Computed values

Formula, Space group, experiment, Functional, Remark, Result
MoHf2Si6, I4/mmm, -, PBEsol, -, density of states within about 0.2 eV of the Fermi level 0.365 states/eV per atom
rock-salt chromium mononitride, Fm-3m, "ordered moment = 2.4 μB (for Cr, in the orthorhombic phase below the Néel point, by neutron diffraction)", PW91, not the ground state, density of states within about 0.2 eV of the Fermi level 1.219 states/eV per atom; mean Fermi velocity 2.316 10⁵ m/s; spin polarisation near the Fermi level 63.36 %; largest spin moment on one atom 1.974 μB